First-principles data

formula & symmetry & case & experiment & theory & volume [Å^3/atom] \\
\hline
Mo1 Nb1 S4 & P$\bar{6}$m2 & - & - & PBE+D3(BJ) & 18 \\
Cu1 O6 Sn2 Zn1 & R3 & - & - & PBE & 12 \\
Al2 O6 Pb1 Sr1 & P4/mmm & - & - & MACE-MPA-0 (machine-learned potential) & 11 \\
KY2CuS4 & Cmcm & -1% biaxial strain in the (001) plane & unstrained KY2CuS4 (Cmcm): volume = 22.50 Å³/atom (diffraction) & PBEsol & 22 \\
A-type lutetium oxide & - & - & Lu2O3 (I213): volume = 13.94 Å³/atom (diffraction) & PET-OMat-S+D3(BJ) (machine-learned potential) & 12 \\
Fe4Co2PtNi & C2/m & +1% biaxial strain in the (001) plane & - & EAM (force field) & 12 \\
Mo3 Nb2 & I4/mmm & - & - & PBEsol & 16 \\
Cd1 S2 Te2 Zn3 & P$\bar{4}$m2 & -1.6% (001) biaxial strain & - & PBE & 26 \\
ordered Zr$_{0.25}$Ti$_{0.75}$O$_{2}$ & Cm & - & - & PBEsol & 13 \\
Cu2GaAlS4 & I-4 & +2.25% biaxial strain in the (001) plane & - & PET-OMAD-S+D3(BJ) (machine-learned potential) & 18 \\
As10 Ba4 Fe10 K1 & I4/m & - & - & PBE & 20 \\
rock-salt HfN & Fm-3m & - & volume = 11.53 Å³/atom (diffraction) & revTPSS & 11 \\
Al1 Ga2 P2 Sb1 & P3m1 & - & - & MACE-MPA-0 (machine-learned potential) & 24 \\
Ni9Sn2Sb & I4/mmm & +1.5% uniaxial strain along [100] & - & PBE & 13 \\
TiPtTe4 & P2/m & - & - & rev-vdW-DF2 & 27 \\
Mo2CoNi & Pmmm & - & - & PET-OMat-S (machine-learned potential) & 13 \\